First-principles data

HSE06 run on Na2SiTeO6 (space group R3) finished: theoretical band gap = 5.4 eV
HSE06 run on AgHg2InTe4 (space group I-42m) finished: theoretical band gap = 0.5 eV
r2SCAN run on U3Si5 (triuranium pentasilicide) (space group #189), NSP calculation finished: theoretical band gap = 0.0 eV
r2SCAN run on CsLiTeO4 (space group #82) finished: theoretical band gap = 3.7 eV
HSE06 with spin-orbit coupling run on SrCu2As2 (strontium copper arsenide) (space group #139) finished: theoretical band gap = 0.0 eV; vs experimental value: band gap 0 eV (a metal, no gap)
HSE06 run on Sr2P2O7 (strontium pyrophosphate) (space group #2) finished: theoretical band gap = 7.0 eV
an optimally tuned hybrid with spin-orbit coupling run on Al2TeS2 (space group #109) finished: theoretical band gap = 4.2 eV
r2SCAN run on Ta3Co (space group Pm-3n) finished: theoretical band gap = 0.0 eV